{"formula": "ScAg2Mg", "sg": "Fm-3m", "xc": "GGA-PBE", "average DOS within approximately ±0.2 eV of the Fermi level [states/eV per atom]": 0.731, "average band velocity magnitude at E_F [10⁵ m/s]": 4.885, "Drude plasma energy ħω_p averaged over directions [eV]": 5.190, "direction-averaged resistivity scaling figure of merit (ρ_0λ) [10⁻¹⁶ Ω m²]": 10.52}
{"formula": "orthorhombic RuB2", "case": "under uniaxial strain of -0.8% in the [100] direction", "xc": "LDA", "average DOS within approximately ±0.2 eV of the Fermi level [states/eV per atom]": 0.206}
{"formula": "MoP", "sg": "P-6m2", "case": "-1% biaxial strain in the (0001) plane", "xc": "r²SCAN", "average DOS within approximately ±0.2 eV of the Fermi level [states/eV per atom]": 0.351, "average band velocity magnitude at E_F [10⁵ m/s]": 6.726, "energy relative to the unstrained structure [meV per atom]": 3.757, "mean in-plane normal stress in the tension-positive convention [GPa]": -4.181}
{"formula": "VPtTe4", "sg": "C2/m", "xc": "optB88-vdW", "average DOS within approximately ±0.2 eV of the Fermi level [states/eV per atom]": 0.547, "spin polarization P close to the Fermi level [%]": 42.20, "largest single-site spin moment (m_max) [μ_B]": 1.465}
{"formula": "W3Ge2Si4", "sg": "Fmm2", "case": "(010)-plane biaxial strain: -1.6%", "xc": "r²SCAN", "average DOS within approximately ±0.2 eV of the Fermi level [states/eV per atom]": 0.076, "energy relative to the unstrained structure [meV per atom]": 13.41, "mean in-plane normal stress in the tension-positive convention [GPa]": -9.903}
{"formula": "Hf4CN3", "sg": "Pm-3m", "case": "-0.5% biaxial strain in the (001) plane", "xc": "GGA-PBEsol", "average DOS within approximately ±0.2 eV of the Fermi level [states/eV per atom]": 0.267, "energy relative to the unstrained structure [meV per atom]": 1.435, "mean in-plane normal stress in the tension-positive convention [GPa]": -3.541}
{"formula": "B2 LaMg", "sg": "Pm-3m", "xc": "GGA-PBE", "average DOS within approximately ±0.2 eV of the Fermi level [states/eV per atom]": 1.049, "average band velocity magnitude at E_F [10⁵ m/s]": 3.441}
{"formula": "Zn2Cu", "sg": "Fd-3m", "xc": "optB88-vdW", "average DOS within approximately ±0.2 eV of the Fermi level [states/eV per atom]": 0.220}
{"formula": "ScTaCdAs", "sg": "Pmmn", "xc": "GGA-PBEsol", "average DOS within approximately ±0.2 eV of the Fermi level [states/eV per atom]": 0.634}
{"formula": "AgCuS2", "sg": "P2_1/c", "case": "(001)-plane biaxial strain: +1.2%", "xc": "GGA-PBE", "average DOS within approximately ±0.2 eV of the Fermi level [states/eV per atom]": 0.396, "energy relative to the unstrained structure [meV per atom]": 1.189, "mean in-plane normal stress in the tension-positive convention [GPa]": 0.852}
{"formula": "ThCr2Si2-type BaRh2As2", "case": "under uniaxial strain of +1% in the [100] direction", "xc": "GGA-PBEsol", "average DOS within approximately ±0.2 eV of the Fermi level [states/eV per atom]": 0.673, "energy relative to the unstrained structure [meV per atom]": 0.747, "stress along the uniaxial loading direction (positive for tension) [GPa]": 1.126}
{"formula": "LiOsO3", "sg": "R-3c", "xc": "GGA-PBEsol", "average DOS within approximately ±0.2 eV of the Fermi level [states/eV per atom]": 0.547}
{"formula": "Fe7Ru", "sg": "P-6m2", "case": "at 8 gigapascals", "xc": "SCAN", "remark": "doubtful", "average DOS within approximately ±0.2 eV of the Fermi level [states/eV per atom]": 1.014}
{"formula": "SnAs2Se4", "sg": "I-4m2", "xc": "GGA-PBEsol", "average DOS within approximately ±0.2 eV of the Fermi level [states/eV per atom]": 0.252}
{"formula": "IrNi3Cu2Al4", "sg": "P3m1", "xc": "AM05", "average DOS within approximately ±0.2 eV of the Fermi level [states/eV per atom]": 0.511}
{"formula": "β-ErH2", "sg": "Fm-3m", "xc": "WC", "remark": "doubtful: the run may have ended in a false, metastable or unconverged electronic or spin state", "average DOS within approximately ±0.2 eV of the Fermi level [states/eV per atom]": 5.273, "average band velocity magnitude at E_F [10⁵ m/s]": 0.351, "spin polarization P close to the Fermi level [%]": -95.61, "largest single-site spin moment (m_max) [μ_B]": 2.494, "lab value": "ordered moment 2.75 μB (powder, for Er, 166Er Mössbauer hyperfine field)"}
{"formula": "AuPb4", "sg": "Ccce", "case": "+1.8% [100]/[001] shear strain", "xc": "r²SCAN", "average DOS within approximately ±0.2 eV of the Fermi level [states/eV per atom]": 0.475}
{"formula": "Ge2SbAuTe5", "sg": "P3m1", "case": "(0001)-plane biaxial strain: +2%", "xc": "GGA-PBEsol", "average DOS within approximately ±0.2 eV of the Fermi level [states/eV per atom]": 0.608}
{"formula": "LaGe", "sg": "Pnma", "case": "constrained to the LaSi lattice", "xc": "GGA-PBEsol", "average DOS within approximately ±0.2 eV of the Fermi level [states/eV per atom]": 0.820}
{"formula": "Ti3CN2", "sg": "P-3m1", "case": "(0001)-plane biaxial strain: +1.6%", "xc": "GGA-PBEsol", "average DOS within approximately ±0.2 eV of the Fermi level [states/eV per atom]": 0.383, "energy relative to the unstrained structure [meV per atom]": 8.532, "mean in-plane normal stress in the tension-positive convention [GPa]": 9.134}
{"formula": "AlC", "sg": "P6_3/mmc", "xc": "vdW-DF2", "average DOS within approximately ±0.2 eV of the Fermi level [states/eV per atom]": 0.489, "average band velocity magnitude at E_F [10⁵ m/s]": 4.703}
{"formula": "TiNb3WC5", "sg": "R3m", "xc": "r²SCAN", "average DOS within approximately ±0.2 eV of the Fermi level [states/eV per atom]": 0.335}
{"formula": "tetragonal CrB", "sg": "I41/amd", "xc": "revTPSS", "average DOS within approximately ±0.2 eV of the Fermi level [states/eV per atom]": 0.510}
{"formula": "CoNi4Al5", "sg": "P4/mmm", "xc": "GGA-PBEsol", "average DOS within approximately ±0.2 eV of the Fermi level [states/eV per atom]": 0.473}
{"formula": "La3Sc", "sg": "Imm2", "xc": "LDA", "remark": "doubtful: the average over energy may be far from the value at the Fermi level itself, and can even change the other way", "average DOS within approximately ±0.2 eV of the Fermi level [states/eV per atom]": 1.847}
{"formula": "Sc4TiN4P", "sg": "Cm", "case": "under biaxial strain of -4.5% in the (100) plane, other dimensions fixed", "xc": "LDA", "average DOS within approximately ±0.2 eV of the Fermi level [states/eV per atom]": 0.202}
{"formula": "TaVW2", "sg": "Pmmm", "xc": "r²SCAN", "average DOS within approximately ±0.2 eV of the Fermi level [states/eV per atom]": 0.898, "average band velocity magnitude at E_F [10⁵ m/s]": 4.994}
{"formula": "Pt5NiGe3Si", "sg": "Amm2", "case": "under uniaxial strain of -2% in the [100] direction", "xc": "GGA-PBEsol", "average DOS within approximately ±0.2 eV of the Fermi level [states/eV per atom]": 0.421, "energy relative to the unstrained structure [meV per atom]": 4.079, "stress along the uniaxial loading direction (positive for tension) [GPa]": -4.281}
{"formula": "In2B2AsSb3", "sg": "Pmm2", "xc": "r²SCAN", "average DOS within approximately ±0.2 eV of the Fermi level [states/eV per atom]": 0.128}
{"formula": "PdTeSe", "sg": "P3m1", "case": "+2% biaxial strain in the (11-20) plane", "xc": "PBE+D3(BJ)", "average DOS within approximately ±0.2 eV of the Fermi level [states/eV per atom]": 0.481, "energy relative to the unstrained structure [meV per atom]": 4.659, "mean in-plane normal stress in the tension-positive convention [GPa]": 1.753}
{"formula": "Au4N3Br2Cl", "sg": "C2", "case": "under uniaxial strain of +3% in the [100] direction", "xc": "r²SCAN", "remark": "doubtful", "average DOS within approximately ±0.2 eV of the Fermi level [states/eV per atom]": 0.211}
{"formula": "LiLaAg2", "sg": "P4/mmm", "case": "under uniaxial strain of -0.8% in the [110] direction", "xc": "rSCAN", "average DOS within approximately ±0.2 eV of the Fermi level [states/eV per atom]": 0.645, "average band velocity magnitude at E_F [10⁵ m/s]": 5.305, "energy relative to the unstrained structure [meV per atom]": 0.121, "stress along the uniaxial loading direction (positive for tension) [GPa]": -0.187}